DFT results

Formula; Space group; System; expt.; Functional; Remark; Result
SiGe2N4; P21/m; -; -; MACE-MPA-0+D3(BJ) (machine-learned potential); -; volume 11.7 Å³/atom
L12 La3In; -; neutral In vacancy (V_In), 32-atom cell; -; r2SCAN; -; density of states within about 0.4 eV of the Fermi energy 1.293 states/eV per atom
ordered Na0.5Li0.5C; Imm2, orthorhombic; -; -; PBE; -; excess enthalpy over a mechanical mixture of Immm LiC and Immm NaC 62.76 meV atom⁻¹
NiAs-type PtSb(11-20) surface; P6_3/mmc, hexagonal; 10.6 Å film; -; PBEsol; -; density of states within about 0.2 eV of the Fermi energy 0.537 states/eV per atom
wurtzite InAs(10-10) surface; P6_3mc, hexagonal; 11.3 Å film; -; PBE; -; "mean NN distance 2.645 Å; extent of the slab's atomic coordinates along the surface normal 9.447 Å; shortest interatomic distance 2.588 Å"
L12 Co3Al(111) surface; -; 8.1 Å film; -; PBEsol; -; "density of states within about 0.2 eV of the Fermi energy 1.343 states/eV per atom; spin polarization near EF -75.45 %; max. atomic spin moment ms 1.598 μ_B"
W3TiSi2C6; P31m, trigonal; -; -; MACE-MPA-0 (machine-learned potential); -; Debye characteristic temperature from elastic data 302.4 K
PdSn4(001) surface; Ccce, orthorhombic; 9.6 Å film; -; r2SCAN; doubtful: it includes the strain energy of another functional's geometry; surface energy per unit area 0.66 J m⁻²
HfZrTiGeO8; P2, monoclinic; -; -; SevenNet-0 (machine-learned potential); -; "GH 38.76 GPa; E_Hill 108.1 GPa; highest phonon frequency at q = 0 for the cell used in the calculation 804.9 cm-1; excess enthalpy over a mechanical mixture of P2 HfZrTi2O8 and P2 HfZrGe2O8 4.092 meV atom⁻¹; Poisson's ratio (Voigt–Reuss–Hill average) 0.395; longitudinal sound velocity vl (polycrystalline) 6.336 km/s"
Pt5S2Se8; C2/m; -; -; optB88-vdW; -; density of states within about 0.4 eV of the Fermi energy 0.196 states/eV per atom
CuAu-I ordered In0.5Ga0.5As; P-4m2, tetragonal; Ti substituting for Ga (Ti_Ga), 1 in 8; -; PBEsol; doubtful; substitution energy E_sub 0.47 eV
Al2NP; P3m1, trigonal; -; -; PET-OMat-S (machine-learned potential); -; "GH 58.80 GPa; E_Hill 150.4 GPa; elastic tensor component C11 182.3 GPa; elastic tensor component C12 61.67 GPa; elastic tensor component C13 76.59 GPa; elastic tensor component C33 239.6 GPa"
orthorhombic CsPbBr3; Pnma, orthorhombic; -; a = 8.255, b = 11.759, c = 8.207 Å (diffraction, on the paper's own axes), density = 4.86 g/cm³ (orthorhombic); PBE; -; "a-axis length 10.10 Å; b-axis lattice constant 4.651 Å; cell length c 17.15 Å; crystallographic density Dx 4.783 g cm⁻³; mean NN distance 3.149 Å; average distance between Cs and its 9 nearest neighbours 3.847 Å"
Mg3La3TlGa2; P3, trigonal; neutral Ga vacancy (V_Ga) (next to 3 La and 6 Mg), 27-atom cell; -; PBEsol; doubtful; "net μ_spin per cell 0.000 μ_B; max. atomic spin moment ms 0.000 μ_B"
SiC; Cm, monoclinic; -; SiC (R3m): volume = 10.33 Å³/atom (diffraction); Tersoff (force field); -; volume 10.6 Å³/atom
ordered Ta0.5Nb0.5C(11-20) surface; P-6m2, hexagonal; 5.5 Å film; -; SevenNet-0 (machine-learned potential); -; surface energy per unit area 2.02 J m⁻²
TlInS2-III; P63/mmc; (11-20) surface, 5.7 Å film; -; LDA; -; E_vac − E_CBM 3.98 eV
ordered In0.5Ga0.5P(100) surface; Pmn2_1, orthorhombic; 4.0 Å film; -; PBEsol+D3(BJ); -; E_vac − E_CBM 3.76 eV
BiSb3Se2Te4; Cm, monoclinic; two-dimensional structure, 1 layer; -; LDA; -; electron effective mass m* 0.10 mₑ
MgCdHgTe3(010) surface; Imm2, orthorhombic; 6.9 Å film; -; PBEsol; -; IP 5.22 eV
CuCo2S4; I4_1/amd, tetragonal; -; -; r2SCAN; -; density of states within about 0.4 eV of the Fermi energy 0.430 states/eV per atom
antifluorite Li2Se(111) surface; -; 17.2 Å film; -; HSE06; -; IP 5.16 eV
Zr2N2O(001) surface; Pnma, orthorhombic; 12.6 Å film; -; PBEsol; -; IP 4.95 eV
ordered Hf0.5Ti0.5O2; P2_1/m, monoclinic; N substituting for O (N_O) (next to 1 Ti), 1 in 32; -; r2SCAN; -; calculated highest occupied to lowest unoccupied eigenvalue gap 1.431 eV
Sc3BiO4Se2; Amm2; -; -; PBEsol; -; E_form -2.45 eV/atom
As; Cmce; -; -; PBE+D3(BJ); -; density of states within about 0.4 eV of the Fermi energy 0.121 states/eV per atom
ZnO(10-10) surface; -; 8.5 Å film; ionisation energy = 7.82 eV ((10-10) face); r2SCAN; -; IP 6.04 eV
PtSeTe; P3m1; neutral Te-on-Pt antisite, 27-atom cell, from the pure elements; -; PET-OMat-S (machine-learned potential); -; formation enthalpy 1.84 eV
ordered In0.8Ga0.2P(11-20) surface; R3m, rhombohedral; 8.2 Å film; -; PBE; -; IP 5.28 eV
TiS3; -; two-dimensional structure; -; r2SCAN+D3(BJ)-ATM; -; harmonic mean of the directional hole effective masses 0.470 mₑ
Mg2CdHg2S2Te3(010) surface; Cm, monoclinic; 4.4 Å film; -; LDA; -; surface energy per unit area 0.33 J m⁻²
Zr2Ti3N5; C2/m; (100) surface, 4.5 Å film; -; PBE; -; work function 3.71 eV